First-principles data

compound, symmetry, case, theory, remark, result, measured
hexagonal BN (boron nitride), "P-6m2, No. 187", "atomically thin sheet, 4L", rev-vdW-DF2, doubtful, E_vac − E_VBM 6.04 eV, -
monoclinic Na₅ReO₆, "C2/m, No. 12", -, DFT-PBEsol, -, lattice parameter a 5.668 Å; unit cell dimension b 9.717 Å; unit-cell parameter c 5.593 Å; crystal density 4.577 g/cm^3; mean distance to the closest neighbouring atom 2.076 Å; conventional-cell β 110.7 °, "a = 5.688, c = 5.607 Å (on the paper's own axes)"
(11-20) rhombohedral RhCo surface, "R-3m, No. 166", slab thickness = 5.2 Å, MACE-MPA-0 (machine-learned potential), -, surface energy γ 2.24 J m-2, -
triclinic In₄AsPO₁₀, "P1, No. 1", -, DFT-PBE, -, crystal density 5.562 g/cm^3; mean distance to the closest neighbouring atom 1.836 Å; lattice parameter a 5.365 Å; unit cell dimension b 6.523 Å; unit-cell parameter c 7.037 Å; average distance from P to its 4 nearest neighbors 1.561 Å, -